Calculated properties

ZnGeTe2 (space group P4/mmm, no. 123) | HSE06 | calculated energy gap: 0.00 eV
Zr4YO10 (space group I4/m, no. 87), applied [110]–[001] shear of +1.5% | PBEsol | calculated energy gap: 0.00 eV
MoSi4C5 (space group R3m) | PBEsol+SOC | calculated energy gap: 0.00 eV
KPF6 (space group R-3), +5.4% shear strain between [0001] and [11-20] | GW (G0W0 from r²SCAN) | calculated energy gap: 12.69 eV
PS3F (space group Pc, no. 7), biaxial ε_∥ = +1.2%, (100) plane | revPBE0 | calculated energy gap: 4.16 eV
Si2CN4 (space group Aea2, no. 41), uniaxial strain ∥ [010]: +0.5% | DD-RSH-CAM | calculated energy gap: 7.41 eV
Mn23C6 (space group Fm-3m, no. 225), under 6 GPa pressure | PBEsol (remark: doubtful) | calculated energy gap: 0.00 eV
GaIn3S4 (space group Cm, no. 8) | r²SCAN+D3(BJ) | calculated energy gap: 1.28 eV
ScLaO3 (space group P3m1, no. 156) | LDA | calculated energy gap: 3.44 eV [experimental value: ScLaO3 (Pnma): band gap 6.0 eV (onset of optical conductivity)]
InScY2Na4Se8 (space group C2/m, no. 12) | r²SCAN-L | calculated energy gap: 0.83 eV
TaSrNO2 (space group Ima2, no. 46), ε_biax = -4.5% in the (001) plane, all other strains zero | GW (G0W0 from PBEsol) | calculated energy gap: 1.92 eV [experimental value: unstrained TaSrNO2 (tetragonal perovskite, I4/mcm): band gap 2.1 eV (powder, diffuse reflectance)]
Sn4S6SeTe (space group R3m, no. 160), applied [11-20]–[0001] shear of +5.4% | LDA (remark: doubtful: the gap is so narrow that the bands may be crossed or inverted) | calculated energy gap: 0.08 eV
Cu3AsSe4 (space group Fmm2, no. 42) | HSE06 | calculated energy gap: 0.00 eV [experimental value: Cu3AsSe4 (I-42m): band gap 0.88 eV (298 K)]
VTaSc2O8 (space group Amm2, no. 38) | MGGAC | calculated energy gap: 3.85 eV
PdV2Ta6 (space group Immm, no. 71) | PBEsol | calculated energy gap: 0.00 eV
SrCa5Ir2O12 (space group P1) | HSE06 | calculated energy gap: 1.59 eV
CdHgSTe (space group R3m, no. 160), ε_biax = +2% in the (0001) plane, all other strains zero | M08-SO | calculated energy gap: 1.59 eV
In3AsSb2 (space group P-3m1, no. 164) | HSE06 | calculated energy gap: 0.00 eV
GaIn4N5 (space group I-4, no. 82) | r²SCAN0 | calculated energy gap: 1.77 eV [experimental value: Ga0.2In0.8N (alloy, P63mc): band gap 0.98 eV (film, 10 K, photoluminescence)]
Mo3W4 (space group R-3m, no. 166), biaxial ε_∥ = -2.4%, (0001) plane | PBEsol+DMFT | calculated energy gap: 0.00 eV
MoHf4N4 (space group I4/m, no. 87), cell parameters taken from Hf4ZrN4 | r2SCAN | calculated energy gap: 0.00 eV
wurtzite CdSe, applied [0001]–[11-20] shear of +4.5% | DD-r²SCANH | calculated energy gap: 1.85 eV [experimental value: unstrained CdSe (α, P63mc): band gap 1.74 eV (298 K)]
SnHgCu2Te4 (space group Aem2, no. 39) | BLYP | calculated energy gap: 0.00 eV
Al2CuCo (space group I4/mmm, no. 139) | TASK | calculated energy gap: 0.00 eV
CrNb3ZrN5 (space group Imm2, no. 44) | HSE06 | calculated energy gap: 0.00 eV
CuYSi (space group P4/nmm, no. 129), under 1.5 GPa pressure | LDA (VWN) | calculated energy gap: 0.00 eV
AsNS2F6 (space group C2/m), at 8 GPa | GLLB-SC | calculated energy gap: 2.88 eV
Ni8W (space group I4/mmm, no. 139) | HSE06 | calculated energy gap: 0.00 eV
Co4ReTi (space group F-43m, no. 216) | PBEsol+DMFT | calculated energy gap: 0.00 eV
PtSeS (space group Pm, no. 6), Pm-type order, 50% pairs of dissimilar atoms | HSE06+D3 | calculated energy gap: 0.99 eV
CdI2-type TiTe2, uniaxial strain ∥ [11-20]: -1% | vdW-DF2 | calculated energy gap: 0.00 eV [experimental value: unstrained TiTe2 (P-3m1): band gap 0 eV (metallic, no gap)]
C13H12N2O2 (space group P-1), at 2 GPa | LDA | calculated energy gap: 1.99 eV